First-principles data

GaTeI (P$\bar{1}$) by rVV10 -> lattice parameter a 4.225 angstrom, cell parameter along the b axis 7.245 angstrom, lattice constant c 8.135 angstrom, volumetric mass density 5.038 g/cm^3, ⟨d$_{NN}$⟩ 2.627 angstrom, avg. distance from Ga to its 4 NNs 2.690 angstrom [measured: GaTeI (phase not stated): density 4.75 g/cm³]
Ba$_{2}$As (I4/mmm) by r²SCAN -> lattice parameter a 5.043 angstrom, lattice constant c 17.99 angstrom, volumetric mass density 5.076 g/cm^3, ⟨d$_{NN}$⟩ 3.361 angstrom, avg. distance from As to its 9 NNs 3.547 angstrom [measured: a = 5.13, c = 17.36 Å (diffraction)]
Ag$_{2}$CuC$_{3}$N$_{3}$S$_{3}$ (Cm), +3.6% biaxial strain in the (001) plane by r²SCAN -> lattice parameter a 7.343 angstrom, cell parameter along the b axis 12.70 angstrom, lattice constant c 6.015 angstrom, volumetric mass density 2.893 g/cm^3, ⟨d$_{NN}$⟩ 1.524 angstrom, smallest first-neighbour distance of sulfur 1.659 angstrom
SbPS (P1) by r²SCAN+D3(BJ) -> lattice parameter a 4.490 angstrom, cell parameter along the b axis 5.948 angstrom, lattice constant c 6.770 angstrom, volumetric mass density 3.901 g/cm^3, ⟨d$_{NN}$⟩ 2.255 angstrom, avg. distance from Sb to its 2 NNs 2.528 angstrom
GaAl2NP2 (P3m1), +0.5% biaxial strain in the (0001) plane by HSE -> lattice parameter a 3.618 angstrom, volumetric mass density 3.252 g/cm^3, ⟨d$_{NN}$⟩ 2.154 angstrom, smallest first-neighbour distance of gallium 1.967 angstrom, d$_{max}$ from Ga to its first coordination shell 1.967 angstrom
AlPSSe$_{3}$ (P1) by r²SCAN -> lattice parameter a 5.790 angstrom, cell parameter along the b axis 5.883 angstrom, lattice constant c 6.081 angstrom, volumetric mass density 3.514 g/cm^3, ⟨d$_{NN}$⟩ 2.174 angstrom
TiZrHf$_{2}$N$_{4}$ (P4mm) by GGA-PBEsol -> lattice parameter a 3.156 angstrom, lattice constant c 8.894 angstrom, volumetric mass density 10.35 g/cm^3, ⟨d$_{NN}$⟩ 2.176 angstrom
Cs2TiF4Cl2 (C2/m), -0.8% biaxial strain in the (001) plane by GGA-PBEsol (remark: doubtful) -> lattice parameter a 11.16 angstrom, lattice constant c 7.169 angstrom, volumetric mass density 3.248 g/cm^3, out-of-plane strain ε$_{⊥}$ for the (001) orientation 0.488 %
BaPtWO6 (P312) by r²SCAN -> lattice parameter a 5.293 angstrom, lattice constant c 5.705 angstrom, volumetric mass density 7.345 g/cm^3, ⟨d$_{NN}$⟩ 2.022 angstrom
Be$_{2}$CdS$_{2}$Se (Imm2), -0.8% uniaxial strain along [100] by r²SCAN -> lattice parameter a 3.620 angstrom, cell parameter along the b axis 11.31 angstrom, lattice constant c 5.341 angstrom, volumetric mass density 4.154 g/cm^3, ⟨d$_{NN}$⟩ 2.202 angstrom, smallest first-neighbour distance of selenium 2.240 angstrom
In$_{2}$Te (Cmcm), -2% biaxial strain in the (100) plane by r²SCAN -> lattice parameter a 4.469 angstrom, cell parameter along the b axis 12.88 angstrom, lattice constant c 6.247 angstrom, volumetric mass density 6.598 g/cm^3, ⟨d$_{NN}$⟩ 3.081 angstrom, smallest first-neighbour distance of tellurium 3.067 angstrom [measured: unstrained In2Te (phase not stated): density 6.47 g/cm³]
GaBNAs (P$\bar{6}$m2), +0.5% biaxial strain in the (0001) plane by r²SCAN+D3(BJ) -> lattice parameter a 3.292 angstrom, lattice constant c 6.908 angstrom, volumetric mass density 4.340 g/cm^3, ⟨d$_{NN}$⟩ 1.901 angstrom, smallest first-neighbour distance of boron 1.901 angstrom, d$_{max}$ from B to its first coordination shell 1.901 angstrom
Pb$_{2}$CuAs$_{3}$ (Cc), -1.5% biaxial strain in the (010) plane by r²SCAN -> lattice parameter a 7.304 angstrom, cell parameter along the b axis 12.96 angstrom, lattice constant c 7.279 angstrom, volumetric mass density 7.210 g/cm^3, ⟨d$_{NN}$⟩ 2.479 angstrom, smallest first-neighbour distance of arsenic 2.347 angstrom
NiFePt$_{2}$Ca$_{4}$N$_{2}$ (I4/mmm), +1.6% biaxial strain in the (001) plane by r²SCAN -> lattice parameter a 7.125 angstrom, lattice constant c 7.100 angstrom, volumetric mass density 6.386 g/cm^3, ⟨d$_{NN}$⟩ 2.333 angstrom, smallest first-neighbour distance of nitrogen 1.772 angstrom, d$_{max}$ from N to its first coordination shell 1.778 angstrom
gamma-MoC (P-6m2) by r²SCAN -> lattice parameter a 2.911 angstrom, lattice constant c 2.818 angstrom, volumetric mass density 8.669 g/cm^3, ⟨d$_{NN}$⟩ 2.193 angstrom, smallest first-neighbour distance of molybdenum 2.193 angstrom, d$_{max}$ from Mo to its first coordination shell 2.193 angstrom [measured: a = 2.898, c = 2.809 Å (γ, x-ray diffraction), density 8.774 g/cm³ (WC type, 298 K, theoretical, from lattice constants)]
smithsonite (ZnCO$_{3}$) by r²SCAN -> lattice parameter a 4.661 angstrom, lattice constant c 14.95 angstrom, volumetric mass density 4.440 g/cm^3, ⟨d$_{NN}$⟩ 1.454 angstrom [measured: a = 4.653, c = 15.025 Å (calcite type (smithsonite), 299 K, X-ray diffraction), density 4.3 g/cm³ (smithsonite)]
Zn$_{2}$Hg$_{3}$Te$_{5}$ (I$\bar{4}$m2) by r²SCAN -> lattice parameter a 4.509 angstrom, lattice constant c 32.04 angstrom, volumetric mass density 6.986 g/cm^3, ⟨d$_{NN}$⟩ 2.736 angstrom
RhNaCs$_{2}$Cl$_{6}$ (Fm$\bar{3}$m) by r²SCAN -> lattice parameter a 10.29 angstrom, volumetric mass density 3.690 g/cm^3, ⟨d$_{NN}$⟩ 2.662 angstrom
MnFe2Ni (I4/mmm) by GGA-PBEsol (remark: doubtful) -> lattice parameter a 3.455 angstrom, lattice constant c 7.150 angstrom, volumetric mass density 8.769 g/cm^3, ⟨d$_{NN}$⟩ 2.443 angstrom, smallest first-neighbour distance of iron 2.443 angstrom, d$_{max}$ from Fe to its first coordination shell 2.486 angstrom
VRuIrGa (F-43m), at 3 GPa by r²SCAN -> lattice parameter a 5.991 angstrom, volumetric mass density 12.79 g/cm^3, ⟨d$_{NN}$⟩ 2.594 angstrom, smallest first-neighbour distance of vanadium 2.594 angstrom, d$_{max}$ from V to its first coordination shell 2.594 angstrom, relative volume change -1.127 %
Pb2ZnO2I2 (C2/m) by r²SCAN+rVV10 -> lattice parameter a 11.80 angstrom, cell parameter along the b axis 4.025 angstrom, lattice constant c 8.262 angstrom, volumetric mass density 7.608 g/cm^3, ⟨d$_{NN}$⟩ 2.359 angstrom, conventional unit cell angle β 121.6 °
delafossite CuInO2 (R-3m) by r²SCAN -> lattice parameter a 3.313 angstrom, lattice constant c 17.38 angstrom, volumetric mass density 6.344 g/cm^3, ⟨d$_{NN}$⟩ 1.924 angstrom, smallest first-neighbour distance of indium 2.187 angstrom, d$_{max}$ from In to its first coordination shell 2.187 angstrom [measured: a = 3.29, c = 17.39 Å (3-layer polytype, powder)]
C49 HfSi$_{2}$ (Cmcm) by r²SCAN -> lattice parameter a 3.656 angstrom, cell parameter along the b axis 14.59 angstrom, lattice constant c 3.642 angstrom, volumetric mass density 8.024 g/cm^3, ⟨d$_{NN}$⟩ 2.554 angstrom [measured: a = 3.672, b = 14.57, c = 3.641 Å (diffraction, on the paper's own axes), density 8.03 g/cm³ (theoretical density)]
Si$_{2}$CGe (P$\bar{4}$m2), at 2.5 GPa by r²SCAN -> lattice parameter a 3.428 angstrom, lattice constant c 5.030 angstrom, volumetric mass density 3.955 g/cm^3, ⟨d$_{NN}$⟩ 2.060 angstrom, smallest first-neighbour distance of silicon 1.984 angstrom, d$_{max}$ from Si to its first coordination shell 1.984 angstrom
Zr$_{2}$HfSiC$_{4}$ (P3m1) by r²SCAN -> lattice parameter a 3.461 angstrom, lattice constant c 11.44 angstrom, volumetric mass density 6.119 g/cm^3, ⟨d$_{NN}$⟩ 2.074 angstrom, smallest first-neighbour distance of silicon 1.890 angstrom, d$_{max}$ from Si to its first coordination shell 2.078 angstrom
Cu2GeTe3 (Imm2) by r²SCAN -> lattice parameter a 4.288 angstrom, cell parameter along the b axis 12.65 angstrom, lattice constant c 5.932 angstrom, volumetric mass density 6.013 g/cm^3, ⟨d$_{NN}$⟩ 2.567 angstrom [measured: a = 4.212 Å (X-ray powder diffraction, on the paper's own axes); Cu2GeTe3 (tetragonal): density 6.13 g/cm³ (X-ray density, X-ray diffraction)]
InGa$_{2}$AsSb$_{2}$ (Imm2), +1.5% uniaxial strain along [001] by r²SCAN -> lattice parameter a 4.299 angstrom, cell parameter along the b axis 4.321 angstrom, lattice constant c 18.67 angstrom, volumetric mass density 5.483 g/cm^3, ⟨d$_{NN}$⟩ 2.616 angstrom, smallest first-neighbour distance of indium 2.662 angstrom
TaAs$_{2}$ (C2/m) by r²SCAN -> lattice parameter a 9.370 angstrom, cell parameter along the b axis 3.419 angstrom, lattice constant c 7.804 angstrom, volumetric mass density 10.12 g/cm^3, ⟨d$_{NN}$⟩ 2.603 angstrom, conventional unit cell angle β 119.8 ° [measured: a = 9.35, b = 3.388, c = 7.76 Å (on the paper's own axes), density 10.34 g/cm³ (NbAs2 type, X-ray density, X-ray diffraction)]
Ag2Al2STe3 (C2), at 1.5 GPa by HSE -> lattice parameter a 12.87 angstrom, cell parameter along the b axis 6.238 angstrom, lattice constant c 6.113 angstrom, volumetric mass density 5.185 g/cm^3, ⟨d$_{NN}$⟩ 2.468 angstrom, avg. NN distance at the Al site (4 neighbors) 2.518 angstrom
Rh$_{5}$Mg (R32), +1.2% biaxial strain in the (0001) plane by r²SCAN -> lattice parameter a 4.783 angstrom, lattice constant c 12.93 angstrom, volumetric mass density 10.48 g/cm^3, ⟨d$_{NN}$⟩ 2.648 angstrom, smallest first-neighbour distance of magnesium 2.684 angstrom, d$_{max}$ from Mg to its first coordination shell 2.762 angstrom
AlReSi (P4/nmm) by r²SCAN -> lattice parameter a 3.175 angstrom, lattice constant c 8.040 angstrom, volumetric mass density 9.886 g/cm^3, ⟨d$_{NN}$⟩ 2.564 angstrom
Zn$_{2}$Au$_{2}$Pd (R$\bar{3}$m), at 6 GPa by r²SCAN -> lattice parameter a 4.271 angstrom, lattice constant c 14.11 angstrom, volumetric mass density 14.10 g/cm^3, ⟨d$_{NN}$⟩ 2.596 angstrom, smallest first-neighbour distance of gold 2.587 angstrom, d$_{max}$ from Au to its first coordination shell 3.223 angstrom